Within r2SCAN, the (110) surface of Ti3Fe2Pd (space group P4/mmm) (4.1 Å film) is found to have a γ_surf of 2.24 J m⁻².
ScAl4N5 (scandium aluminum nitride) (space group No. 8) was studied in HSE06, where its calculated widest gap in the density of states around E_F equals 4.121 eV and its calculated gap between the highest occupied and lowest unoccupied levels equals 4.121 eV. Measurements on Al0.8Sc0.2N (alloy, P63mc) find a band gap of 5.0 eV (film, absorption edge from spectroscopic ellipsometry).
Sc2Zn3Si (space group Fmmm) was studied in HISS, where its density of states N(E) averaged over approximately E_F ± 0.4 eV equals 0.426 states/eV per atom.
The (11-20) surface of Nb4GaC2P (space group P-6m2) (6.4 Å film) was studied in optB88-vdW (remark: doubtful: it includes the strain energy of another functional's geometry), where its γ_surf equals 2.67 J m⁻².
Within rigid-ion Morse (force field), Zr3TiSi4O16 (space group C2) is found to have a bulk modulus of 232 GPa.
AsCsH2 (space group No. 8) was studied in PBEsol, where its atomic volume equals 25.2 Å³/atom.
CuAgBiO3 (space group Pc) was studied in SevenNet-0 (machine-learned potential) (remark: doubtful: the cell and its end members may not have kept one structure), where its alloy formation enthalpy from the Pc parent compounds Ag2BiO3 and Cu2BiO3 equals 22.83 meV atom⁻¹.
A (0 0 1) slab of ScZr2Bi intermetallic (space group No. 63) (6.4 Å thick layer) was studied in HSE06, where its workfunction equals 3.55 eV.
A substitutional Na impurity at the Sr site in Sr2Zn7Al intermetallic (space group No. 21) (1 in every 6 substituted) was studied in PET-OMAD-S (machine-learned potential), where its substitutional energy equals 1.44 eV.
Within PBEsol, a substitutional Ta impurity at the W site in Ba2La2O12W2Zn (space group No. 148) (1 in every 4 substituted) is found to have a substitutional energy of 0.06 eV.
FLiNa2Te (space group No. 123) was studied in PBEsol, where its modulus of rigidity (Hill average) equals 22.65 GPa, its polycrystalline Young's modulus (Hill) equals 55.69 GPa, its ν (Hill average) equals 0.230, its polycrystalline P-wave velocity equals 4.262 km/s, its aggregate shear-wave velocity V_S equals 2.525 km/s and its Debye temperature derived from elastic moduli equals 313.9 K.
The (101) surface of TiBi2 (space group I4/mcm) (11.2 Å film) was studied in r²SCAN+rVV10, where its density of states N(E) averaged over approximately E_F ± 0.2 eV equals 0.629 states/eV per atom.
Within BEEF-vdW, a (1 0 0) slab of MgIn2Ga2 intermetallic (space group No. 127) (3.6 Å thick layer) (remark: doubtful: it includes the strain energy of another functional's geometry) is found to have a γ_surf of 0.60 J m⁻².
Within mBEEF, Ge2Si3Sn5 (space group No. 8) is found to have a density of states N(E) averaged over approximately E_F ± 0.4 eV of 0.052 states/eV per atom.
GaLaSTe (space group No. 6) was studied in PBEsol, where its electron effective mass m* equals 0.80 m₀.
Na3LiC4N4 (space group Pm) was studied in r2SCAN, where its atomic volume equals 23.9 Å³/atom.